Simulation summary

VW4Si3 in I4/mcm / PBEsol / volume 13.8 Å³/atom
NbZn in P4/nmm / SevenNet-0 (machine-learned potential) (remark: doubtful: it relaxed to a cell whose proportions differ from the given one's by over 8%) / volume 16.9 Å³/atom
Mo5Ir4Ni in P4/mmm / SevenNet-0 (machine-learned potential) / volume 14.8 Å³/atom
Sr3IrC3P2N in Pm / r2SCAN+rVV10 / volume 21.2 Å³/atom
ZrTi2Nb6 in C2/m / r2SCAN / volume 18.3 Å³/atom
wurtzite CdTe in P63mc / r2SCAN / volume 35.3 Å³/atom [observed: CdTe (F-43m): volume = 34.01 Å³/atom (diffraction)]
Pt2Al in Pnma / PET-OMat-S (machine-learned potential) / volume 14.9 Å³/atom
Au12InSb3 in Fmm2 / PBEsol / volume 18.6 Å³/atom
Sn2GeC in P-4m2 / MACE-MPA-0 (machine-learned potential) / volume 22.3 Å³/atom
WNi8 in I4/mmm / PBEsol / volume 10.9 Å³/atom
ScAuAl in P-62c / PBEsol / volume 18.1 Å³/atom
As2Se3 in P-3m1 / LDA / volume 22.2 Å³/atom [observed: As2Se3 (P21/c): volume = 25.93 Å³/atom (diffraction)]
MoCuRu3Ni3 in Pmm2 / r2SCAN+rVV10 / volume 12.4 Å³/atom
InGa3Al4Sb7As in P1 / HSE06 / volume 29.0 Å³/atom
Zr2PtSi2 in Immm / PBEsol / volume 16.6 Å³/atom
CsRbIn2As2O in Cm / PBEsol / volume 28.2 Å³/atom